First-principles data

Within PBEsol+D3(BJ), a 2D sheet of In₂Te₃ [R3̄m] (thickness of 3 layers) is found to have a work function of 5.26 eV.
The (001) facet of Mg₂ZnO₃ [I4/mmm] (6.3 Å thick film) was studied in PBE0@PBE, where its calculated band gap equals 4.68 eV.
Within r2SCAN meta-GGA, the (100) facet of β-SbO₂ [C2/c] (8.7 Å thick film) is found to have a mean distance to the nearest neighbour of 1.973 Å, a distance between the film's outermost nuclei of 8.087 Å and a shortest distance between two atoms of 1.960 Å.
The (010) facet of SiO₂ [Cc] (4.4 Å thick film) was studied in HSE06@PBE, where its calculated band gap equals 7.32 eV. Measurements on bulk SiO2 (α-quartz, P3121) find a band gap of 8.9 eV.
cubic BaSnO₃ was studied in HSE06@PBE, where its calculated widest gap near the Fermi level equals 2.067 eV and its calculated gap between filled and empty levels equals 2.067 eV. When BaSnO3 (Pm-3m) is measured, the band gap is 2.95 eV (cubic perovskite, single crystal, optical transmission).
The (100) surface of CoAuAs2S2 [P21] (5.9 Å film) was studied in DFT (PBEsol) (remark: doubtful: it includes the strain energy of another functional's geometry), where its surface energy equals 0.84 J/m².
The (100) surface of Ag2GeS3 [Cmc21] (11.7 Å film) was studied in DFT (PBEsol), where its ionization potential equals 5.60 eV.
Within rev-vdW-DF2, W₂MoS₄Se₂ [Cm] is found to have a mean electron effective mass of 0.57 electron masses.
Ga₅Al₃N₃Sb₃As₂ [P3m1] was studied in HSE06 hybrid DFT, where its calculated band gap equals 0.00 eV.
The (110) surface of HfTiGe2Si2 [F222] (6.5 Å film) was studied in optB88-vdW, where its density of states within about 0.2 eV of the Fermi level equals 0.471 states/eV per atom.
Within PW91, WMo₃ [P4/mmm] (at a (001) biaxial strain of +1.5%) is found to have a density of states within about 0.4 eV of the Fermi level of 0.610 states/eV per atom.
Within PET-MAD-S 1.6 (machine-learned potential), InGaB₂Sb₄ [Cm] is found to have a formation energy of 0.26 eV per atom.
The neutral C self-interstitial (Cᵢ) in NbC [F4̄3m] (32-site supercell, μ_Nb at the Nb-rich limit) was studied in DFT (PBE), where its formation energy equals 1.72 eV.
Within r2SCAN meta-GGA, Zr substituting for Y (Zr_Y) in AlB2-type YB₂ [P6/mmm] (1 of 8 replaced) is found to have a lattice constant a of 3.284 Å, a lattice constant c of 3.820 Å, a mean distance from the doped site to its 12 nearest neighbours of 2.645 Å and a change in volume per atom of -2.106 %.
TaW2N3 [Pm] was studied in WC, where its density of states within about 0.4 eV of the Fermi level equals 0.461 states/eV per atom.
Within r2SCAN meta-GGA, the (111) facet of AuCu3-type LaPd₃ (7.2 Å thick film) is found to have a density of states within about 0.2 eV of the Fermi level of 0.417 states/eV per atom.
Within DFT (PBE), Ti₂N₂O [Cmc2₁] is found to have an elastic Debye temperature of 428.1 K.
Within DFT (PBE), L10 NiZn [P4/mmm] is found to have a lattice constant a of 2.715 Å, a lattice constant c of 3.283 Å, a density of 8.515 g/cm³, a mean distance to the nearest neighbour of 2.526 Å and a shortest distance between two atoms of 2.526 Å. Experimentally, NiZn (P4/mmm) has a = 2.747, c = 3.178 Å (tetragonally distorted CsCl type).
Within r2SCAN meta-GGA, the (010) facet of AgCuS [Cmcm] (13.5 Å thick film) is found to have an electron affinity of 4.48 eV.
Zn substituting for Ga (Zn_Ga) in ScGaSb₂ [R3̄m] (25% Zn doping) was studied in DFT (PBEsol), where its density of states within about 0.4 eV of the Fermi level equals 0.653 states/eV per atom.
Within r2SCAN meta-GGA, Si₃Ge₂Sn [P3m1] is found to have a lattice constant a of 4.034 Å and a lattice constant c of 9.876 Å.
Neutral H in an interstitial position (Hᵢ) in Bi₂VAsO₈ [C2] (periodic cell with 24 atoms) was studied in DFT (PBE), where its net spin moment of the cell equals 0.999 μB.
The (001) surface of Ti2CN [Pmmn] (6.0 Å film) was studied in r2SCAN meta-GGA, where its work function equals 3.97 eV.
Within WC, Cs-I is found to have a density of states within about 0.4 eV of the Fermi level of 1.183 states/eV per atom.
A neutral vacancy on the Zr sublattice (V_Zr) (site 2 of 2) in HfZr₃C₄ [P4/mmm] (relative to the pure elements, supercell of 32 atoms) was studied in PET-OMAD-S (machine-learned potential), where its formation energy equals 9.42 eV.
In₂TeSe [R3m] was studied in PBE+D3(BJ), where its elastic constant C44 equals 11.06 GPa and its Poisson's ratio (Hill average) equals 0.261.
A 2D sheet of I-Cu₂WS₄ [I4̄2m] (thickness of 4 layers) was studied in HSE03, where its calculated smallest direct gap equals 2.609 eV.
Within DFT (PBE), BaZnOSe [Pm] is found to have a hole mass (harmonic mean over directions) of 0.634 m_e.
Within DFT (PBEsol), AuCrS2 [R-3m] is found to have a lattice constant a of 3.451 Å and a lattice constant c of 21.25 Å. Experimentally, AuCrS2 (R-3m) has a = 3.502, c = 21.531 Å (powder X-ray diffraction).
Within SevenNet-l3i5 (machine-learned potential), a neutral Bi-on-Ni antisite in NiAs-type NiBi [P63/mmc] (32-atom cell, Ni-rich) is found to have a formation energy of 1.70 eV.
Within DFT (PBE), the (001) facet of rock-salt BaO [Fm3̄m] (16.8 Å thick film) (remark: doubtful: it includes the strain energy of another functional's geometry) is found to have a surface energy of 0.29 J/m².
Cu substituting for Ni (next to 4 Mn and 8 Ni) in Mn2PtNi5 [P4/mmm] (20% Cu) was studied in WC, where its density of states within about 0.4 eV of the Fermi level equals 0.929 states/eV per atom, its spin polarisation near the Fermi level equals 15.83 %, its net spin moment of the cell equals 8.985 μB and its largest spin moment on one atom equals 3.314 μB.